AgCuCoAl in F-43m, at 10 GPa by DFT-PBEsol (remark: doubtful) → total magnetic moment per atom 0.1 μ_B/atom
In2GaAlS6 in P-6m2 by DFT-PBEsol → mean atomic volume 21 Å³/atom
rhombohedral yttrium orthoaluminate (YAlO3) in R-3c, (0001) biaxial strain, ε = -0.5% by DFT-PBEsol → εzz (z normal to the (0001) plane) 0.261 %
orthorhombic HfZr2TiSi4 in Pmm2, 8 GPa by DFT (LDA) → lattice parameter along the a axis 3.733 Å, b-axis lattice constant 7.594 Å, c-axis lattice parameter 4.339 Å, crystallographic density Dx 7.034 g/cc, ⟨dNN⟩ 2.648 Å, shortest Ti–neighbor distance in the first coordination shell 2.624 Å
monoclinic GeSiO4 in P2_1, (001) biaxial strain, ε = -1.5% by DFT-PBE → E_strain 1.597 meV atom⁻¹, half-trace of the in-plane stress tensor (compression negative) -0.799 GPa
monoclinic Sr3Si2P4 in C2/c by DFT (LDA) (remark: doubtful: it includes the strain energy of another functional's geometry) → E_f -0.9 eV/atom
In4AlGaSb6 in P3m1, -0.8% biaxial strain in the (0001) plane by DFT-PBE → εzz (z normal to the (0001) plane) 0.444 %
orthorhombic LuVAg in Fmm2 by MACE-MPA-0 (machine-learned potential) (remark: doubtful: it relaxed to a cell whose proportions differ from the given one's by over 8%) → elastic-constant Debye temperature TD 231.4 K
rhombohedral Au4PbP10 in R3m by HSEsol (remark: doubtful: the step to a band edge, which was taken from another method's bands, may not hold here) → computed electronic band gap 0.5 eV
hexagonal LiO in P63/mmc, +1.5% biaxial strain in the (0001) plane by DFT-PBEsol → mean atomic volume 8 Å³/atom; vs experimental value: unstrained LiO (P63/mmc): volume 8.47 Å³/atom (diffraction)
pyrochlore lead pyrotantalate by AM05 → computed electronic band gap 1.6 eV
L12 AuAg3 in Pm-3m, on the lattice of MgAg3 by DFT-PBE → isotropic Poisson ratio (VRH) 0.373, longitudinal acoustic velocity (polycrystalline average) 3.300 km/s, transverse sound velocity vt of the polycrystalline aggregate 1.486 km/s, elastic-constant Debye temperature TD 190.4 K
CoCu in P-6m2, +2% uniaxial strain along [11-20], other dimensions held by DFT-PBEsol → total magnetic moment per atom 0.8 μ_B/atom
trigonal Cd5HgS3Te3 in P3m1 by PET-MAD-S 1.6 (machine-learned potential) → E_f -0.6 eV/atom
tetragonal WTeO6 in P4mm by LDA+U → electron effective mass 0.30 m_0
β-NaFeO2-type magnesium silicon nitride, (100) biaxial strain, ε = -1% by DFT-PBEsol → lattice parameter along the a axis 5.316 Å, b-axis lattice constant 6.405 Å, c-axis lattice parameter 4.944 Å, crystallographic density Dx 3.173 g/cc, ⟨dNN⟩ 1.819 Å, shortest Si–neighbor distance in the first coordination shell 1.730 Å; vs experimental value: MgSiN2 (Pna21): a = 5.282, b = 6.459, c = 4.986 Å (293 K, powder XRD, on the paper's own axes); unstrained MgSiN2 (Pna21): density 3.12 g/cm³ (X-ray density, X-ray powder diffraction)
trigonal ZrSiC2 in P3m1 by DFT-PBEsol → computed electronic band gap 0.4 eV
Cd3SeTe2 in Cm, Cm order with 44% unlike pairs by DFT-PBEsol → mean atomic volume 32 Å³/atom
cubic niobium carbide (NbC) in Fm-3m, constrained to the VC lattice by DFT-PBE → DOS within ~0.2 eV of EF 0.291 states/eV per atom, average band velocity magnitude at EF 9.510 10⁵ m/s
orthorhombic Hf2CN in Pmmm by optB86b-vdW (remark: doubtful: it includes the strain energy of another functional's geometry) → relative energy vs. Pm ordering -5.749 meV atom⁻¹
HgS in P63mc, at 12 GPa by DFT-PBEsol → lattice parameter along the a axis 3.962 Å, c-axis lattice parameter 13.04 Å, crystallographic density Dx 8.718 g/cc, ⟨dNN⟩ 2.429 Å, average nearest-neighbor distance at the 4-coordinate Hg site 2.432 Å; vs experimental value: HgS (alpha, P3121) at ambient pressure: density 8.1 g/cm³ (298 K)
monoclinic Cu2InAlO4 in C2/m, under uniaxial strain of +1% in the [100] direction by DFT (LDA) → computed electronic band gap 0.9 eV
Al3B3N4As2 in P3m1, at 1.5 GPa by r2SCAN+rVV10 → computed electronic band gap 0.0 eV
orthorhombic tin monoxide (SnO) in Pmn2_1, (010) biaxial strain, ε = +2.4% by rVV10 (remark: without LO-TO splitting) → ω_max(Γ) 470 1/cm
CoF3 in Pm-3m by DFT-PBEsol (remark: doubtful: it includes the strain energy of another functional's geometry) → E_f -1.7 eV/atom; vs experimental value: CoF3 (R-3c): formation enthalpy -187 kcal/mol (single crystal, 298 K)
hcp indium in P6_3/mmc, relaxed from hcp by DFT (LDA) (remark: doubtful) → average band velocity magnitude at EF 13.98 10⁵ m/s
cubic gallium arsenide (GaAs) in F-43m, constrained to the GaP lattice by DFT (LDA) → reciprocal of the direction-averaged inverse hole effective mass 0.140 m_0; vs experimental value: unstrained GaAs (F-43m): hole mass 0.48 m_e (density-of-states)
hexagonal Hf5Ge3 in P6_3/mcm by DFT-PBEsol → crystallographic density Dx 12.35 g/cc, ⟨dNN⟩ 2.723 Å, lattice parameter along the a axis 7.918 Å, c-axis lattice parameter 5.501 Å, average distance from the Hf site to its first coordination shell 3.089 Å; vs experimental value: a = 7.865 Å (polycrystal, powder X-ray diffraction)
PdAuAl4 in R-3m, at 7.5 GPa by DFT-PBEsol → mean atomic volume 17 Å³/atom
TaNSe in P21/c by SevenNet-0 (machine-learned potential) (remark: doubtful: it relaxed to a cell whose proportions differ from the given one's by over 8%) → E_f -0.7 eV/atom
Ni4As3Bi in Pmm2, -1.5% uniaxial strain along [100], other dimensions held by revPBE → DOS within ~0.2 eV of EF 0.605 states/eV per atom
orthorhombic Ba2ZrTiO6 in Amm2 by SevenNet-l3i5 (machine-learned potential) → mean atomic volume 15 Å³/atom